In experiments on BN (hexagonal layered, P63/mmc), the smallest direct gap is 6.36 eV (film, 300 K, photocurrent excitation spectroscopy).
Q: What does HSE06@PBE give for w-BN (-2% biaxial strain in the (10-10) plane)?
A: The computed Eg (direct) is 9.741 eV.

Experimentally, In0.5Al0.5N (alloy, wurtzite, P63mc) has an optical gap of 2.56 eV (film, sputtered on sapphire, degenerate n-type 10^20-10^21 cm-3, Burstein-Moss shifted).
Task: estimate the DFT (PBEsol) result for ordered In0.5Al0.5N (space group R3m).
Answer: computed Eg (direct) 0.809 eV